According to PET-OMat-S (machine-learned potential), Sr₃CuIrO₆ (C2/c, no. 15) has an atomic volume of 14.2 A^3/atom. Experiment gives Sr3CuIrO6 (C2/c) a volume of 13.74 Å³/atom (diffraction).